calcium thiosilicate (Ca$_2$SiS$_4$) in P2$_1$/m, No. 11; MS-B86bl; volume: 23.4 Å³ per atom
wurtzite InP in P63mc; r2SCAN+D3(BJ); mean electron mass: 0.08 electron masses [observed: InP (P63mc): electron mass = 0.078 m_e (nanostructure, along c, magneto-photoluminescence up to 29 T)]
CaCu2Zn3O6 in P31m; DFT (r2SCAN); density of states within about 0.4 eV of the Fermi level: 0.255 states/eV per atom; spin polarisation near the Fermi level: -79.60 %; shear modulus (Hill average): 15.50 GPa; Young's modulus (Hill average): 44.75 GPa; elastic constant C11: 166.0 GPa; elastic constant C12: 114.6 GPa
Cr3Pt5 in P4/mmm; DFT (r2SCAN); net moment: 1.23 μB per atom
SnSiO$_4$ in R3m, No. 160; DFT (PBEsol) (remark: doubtful: the cells may differ in a second way, such as a distortion that only some of them made, so their differences needn't come from the stated change); theoretical band gap: 2.60 eV
ScFeO$_3$ in P4mm, No. 99; r2SCAN0; theoretical band gap: 5.16 eV
Ta$_5$Re$_3$ in P4/mmm, No. 123; DFT (PBEsol); volume: 16.3 Å³ per atom
Mg$_3$CdZn$_3$O$_7$ in R3m, No. 160; DFT (r2SCAN); hole mass (harmonic mean over directions): 0.801 m_e
MnIrCoAl in P4$_2$/mmc, No. 131; hybrid DFT (HSE06); theoretical band gap: 0.00 eV
Cs2PoBr6 in Fm-3m; PBEsol+D3(BJ)-ATM+SOC; volume: 34.1 Å³ per atom [observed: volume = 36.87 Å³/atom (diffraction)]
rubidium calcium hydride (RbCaH$_3$) in Pm$\bar{3}$m, No. 221, +0.8% biaxial strain in the (001) plane; DFT (PBEsol); volume: 18.1 Å³ per atom [observed: unstrained RbCaH3 (Pm-3m): volume = 18.80 Å³/atom (diffraction)]
PbPtN in P4$_2$/mmc, No. 131; DFT (PBEsol); energy of formation: 0.31 eV per atom
HfGeO4 in Cmmm; DFT (r2SCAN); theoretical band gap: 2.26 eV
Nb$_4$Mo in I4/m, No. 87; DFT (r2SCAN); volume: 17.5 Å³ per atom
Zr$_2$NbMn$_2$ in Immm, No. 71; DFT (PBEsol); density: 7.639 g/cm³; mean distance to the nearest neighbour: 2.476 Å; lattice constant a: 3.736 Å; lattice constant b: 5.215 Å; lattice constant c: 8.596 Å; mean distance from the Mn site to its 3 nearest neighbours: 2.335 Å
Zr2Ti2Ag in Cmmm; DFT (PBEsol); elastic Debye temperature: 309.0 K
C$_6$H$_2$Br$_2$N$_2$O in P2$_1$2$_1$2$_1$, No. 19, at 1 GPa; HSE12s (remark: doubtful); hole mass (harmonic mean over directions): 4.430 m_e
CdZrN2 in P3m1; DFT (PBEsol); lowest optical phonon at the zone centre (negative if imaginary): 72.23 cm⁻¹
HgGa$_4$As$_4$Se in R3m, No. 160, +2.4% uniaxial strain along [1-100]; hybrid DFT (HSE06); theoretical band gap: 0.83 eV
TiW$_6$Al in R$\bar{3}$m, No. 166; PET-OMat-S (machine-learned potential); elastic constant C44: 70.18 GPa; Poisson's ratio (Hill average): 0.354; longitudinal speed of sound in a polycrystal: 4.756 km/s; transverse speed of sound in a polycrystal: 2.259 km/s; elastic Debye temperature: 300.8 K
Mg3Se2Te in P3m1; DFT (r2SCAN); volume: 28.5 Å³ per atom
K$_2$AcBiTe$_4$ in P2/m, No. 10; PET-MAD-S 1.6 (machine-learned potential); volume: 39.2 Å³ per atom
HgZn2SeTe2 in P3m1, on the lattice of PbZn2SeTe2; LC-ωPBE; theoretical smallest direct gap: 4.144 eV
ZrAuAl in Imma; WC (remark: doubtful: the average over energy may be far from the value at the Fermi level itself, and can even change the other way); density of states within about 0.2 eV of the Fermi level: 1.134 states/eV per atom